Computed values

| compound | symmetry | case | measured | method | remark | result |
|---|---|---|---|---|---|---|
| tetradymite-type Sb2SeTe2 | R-3m | - | band gap = 0.34 eV (296 K, optical transmission) | DFT-HSE06 | - | calculated minimum direct band gap 0.203 eV |
| Au3TaTe4 | P-42m | +2% (001) biaxial strain, out-of-plane dimension fixed | - | DFT-r2SCAN | - | avg. NN distance rNN 2.725 Å; shortest bond length from Ta to its first coordination sphere 2.660 Å; longest Ta–neighbour distance in the first coordination sphere 3.038 Å |
| HfS | P63/mmc | - | - | LAK | - | atomic volume 17.3 Å³/atom |
| HfZr2NbS8 | I4/mmm | - | - | MACE-MPA-0 (machine-learned potential) | - | C44 3.85 GPa; ν_VRH 0.440 |
| NpCo2Ge2 | I4/mmm | - | - | DFT-PBEsol | doubtful | atomic volume 15.2 Å³/atom |
| Sr2BiNbO6 | C2/m | - | - | WC | - | atomic volume 14.8 Å³/atom |
| ZrTi2MoN4 | R3m | -1% biaxial strain in the (0001) plane | - | DFT-PBEsol | doubtful: the average over energy may be far from the value at the Fermi level itself, and can even change the other way | N(E) within ~0.2 eV of EF 0.437 states/eV per atom |
| 2H-CuAlO2 | P6_3/mmc | shear strain of +2.25% between the [1-100] and [0001] directions | - | DFT-r2SCAN | - | calculated band gap Eg 2.26 eV |